DFT results

MEAM (force field) gives MnFe₂Co (space group #65) (+3% biaxial strain parallel to (100)) a strain energy per atom of 10.49 meV per atom and an average in-plane stress (tensile positive) of 4.867 GPa.
r2SCAN predicts that Li5TiNAs2 (space group P4/mmm) has a D(E) averaged from about 0.2 eV below to about 0.2 eV above EF of 0.105 states/eV per atom, a Hill-averaged shear modulus GH of 52.79 GPa, a Young's modulus (Voigt–Reuss–Hill average) of 125.0 GPa, a C11 of 110.8 GPa, a C12 of 39.05 GPa and a C13 of 21.63 GPa.
PBEsol predicts that Al₇P₃As₂Sb₂ (space group #160) (-4.5% biaxial strain parallel to (0001)) has a strain energy per atom of 44.61 meV per atom and an average in-plane stress (tensile positive) of -6.884 GPa.
PBE gives ScMn₄Al₈ (space group #139) (uniaxially strained by +1% along [100]) a D(E) averaged from about 0.4 eV below to about 0.4 eV above EF of 0.669 states/eV per atom.
PET-OMat-S+D3(BJ) (machine-learned potential) predicts that Be₃B₂O₆ (space group #136) (uniaxially strained by -3% along [100]) has an average volume per atom of 6.9 Å3/atom.
PBEsol gives Zr2InC (space group P63/mmc) (on the lattice of Ti2InC) a D(E) averaged from about 0.2 eV below to about 0.2 eV above EF of 0.360 states/eV per atom.
HSE06 predicts that In₂Al₂AsSb₃ (space group #25) has a computed energy gap of 0.99 eV.
WC predicts that RbLiCu₂Te₂ (space group #164) has a conduction-band effective mass of 0.12 m0.
PBEsol gives Re₃Bi₂S₃ (space group #189) a D(E) averaged from about 0.2 eV below to about 0.2 eV above EF of 0.865 states/eV per atom.
SevenNet-l3i5 (machine-learned potential) predicts that fluorite calcium difluoride has an average volume per atom of 14.0 Å3/atom. As measured, it has a volume of 13.59 Å³/atom (diffraction).
PET-OMat-S (machine-learned potential) gives c-boron monophosphide (remark: without LO-TO splitting) a highest optical phonon frequency at Γ of 798 cm-1. In the lab, it shows a highest zone-centre phonon of 794 cm⁻¹ (zinc blende, 300 K, Raman scattering).
PBEsol predicts that SnSi2CGe2 (space group P3m1) has a min. optical phonon freq. at Γ (imag. as negative) of 64.56 cm-1.
MACE-MPA-0 (machine-learned potential) predicts that BiRuO₃ (space group #161) (-1.5% biaxial strain parallel to (0001)) (remark: doubtful: it relaxed to a cell whose proportions differ from the given one's by over 8%) has a strain energy per atom of 3.931 meV per atom and an average in-plane stress (tensile positive) of -3.190 GPa.
PBEsol gives Sr2ZrRuO6 (space group I4/m) (+4.5% biaxial strain in the (001) plane, other dimensions held) a magnetization M of 0.20 μ_B/atom.
r2SCAN gives MgRh₆P₄ (space group #187) (+1% biaxial strain parallel to (0001)) a strain along the (0001) plane normal of -1.203 %.
MACE-MPA-0 (machine-learned potential) gives MnSe (manganese monoselenide) (space group #194) (under biaxial strain of +3.6% in the (112̄0) plane, other dimensions fixed) (remark: not the ground state) a strain energy per atom of 20.70 meV per atom and an average in-plane stress (tensile positive) of 4.312 GPa.
rev-vdW-DF2 gives PbSiAs2 (space group R3m) an average volume per atom of 29.3 Å3/atom.
PBE gives Ho2Mn12Sb3P4 (space group P-6) a lattice parameter a of 9.967 Å and a unit-cell edge length c of 3.606 Å.
MACE-MPA-0 (machine-learned potential) predicts that GaScO3 (space group R32) has a min. optical phonon freq. at Γ (imag. as negative) of 156.2 cm-1.
PBEsol gives face-centered cubic cobalt metal a C12 of 198.4 GPa, a C44 of 167.3 GPa, a largest single-site spin moment (m_max) of 1.704 μB, a VRH Poisson's ratio of 0.292, a longitudinal wave speed cL in a polycrystal of 6.603 km/s and a transverse wave speed cT in a polycrystalline solid of 3.580 km/s. As measured, Co (Fm-3m) has a C12 of 160 GPa (298 K), a C44 of 92 GPa (298 K) and a Poisson's ratio of 0.337 (β (fcc), 298 K). As measured, Co (P63/mmc) has a transverse speed of sound of 3.04 km/s (polycrystal). As measured, Co (cubic close-packed (fcc), nanocrystalline, Fm-3m) has an ordered moment of 1.8 μB (film, 21.6 nm, for Co, 300 K, SQUID magnetometry). As measured, Co (hcp, P63/mmc) has a longitudinal speed of sound of 5730 m/s (293 K).
PBE+D3(BJ) gives InTe (indium(II) telluride) (space group #12) (-1.5% biaxial strain parallel to (001)) a strain energy per atom of 2.508 meV per atom and an average in-plane stress (tensile positive) of -0.868 GPa.
HSE06@PBE predicts that a two-dimensional crystal of Cd₃Pb₂SiCl₁₈ has a valence band maximum below the vacuum level of 8.68 eV.
TPSS gives KYSn₂O₆ (space group #123) a conduction-band effective mass of 0.23 m0.
PBEsol predicts that BaSrTi2O6 (space group P4/mmm) (+0.75% biaxial strain in the (100) plane) (remark: doubtful) has a directionally averaged hole effective mass (harmonic mean) of 1.153 m0.
PBEsol predicts that half-Heusler TaFeSb has a density ρ of 11.66 g/cm³, an average nearest-neighbour interatomic distance of 2.550 Å, a lattice parameter a of 5.888 Å and a Ta-site bond length averaged over the 4 nearest neighbours of 2.550 Å. Experiment gives it a = 5.938 Å (cubic half-Heusler, ceramic, powder XRD).
HSE06@PBE predicts that Ge₂SbAsTe₅ (space group #156) has a computed smallest direct gap of 0.438 eV.
HSE06 predicts that ScGaN₂ (space group #166) (+0.5% biaxial strain parallel to (0001)) has a computed smallest direct gap of 4.231 eV.
PBE gives LaBiFe₂O₆ (space group #155) (FM state) (remark: doubtful: it includes the strain energy of another functional's geometry) a heat of formation of -1.82 eV atom⁻¹.
LDA predicts that MoReS₄ (space group #187) (under 6 GPa) has a D(E) averaged from about 0.2 eV below to about 0.2 eV above EF of 0.541 states/eV per atom.
GFN1-xTB (tight binding) predicts that Mo₄S₆SeTe (space group #6) (remark: doubtful: it relaxed to a cell whose proportions differ from the given one's by over 8%) has an average volume per atom of 18.3 Å3/atom.
PBEsol predicts that Na₂TiMoO₆ (space group #146) (+3% biaxial strain parallel to (0001)) has an average volume per atom of 11.8 Å3/atom.
PBEsol gives GeSi4 (space group R-3m) a Hill-averaged shear modulus GH of 59.86 GPa, a Young's modulus (Voigt–Reuss–Hill average) of 146.6 GPa, a C11 of 176.5 GPa, a C12 of 49.97 GPa and a C13 of 40.51 GPa. Experimentally, Si0.8Ge0.2 (alloy, Fd-3m) has a Young's modulus of 141 GPa (polycrystal, n-type, ball milled, spark plasma sintered, nanoindentation).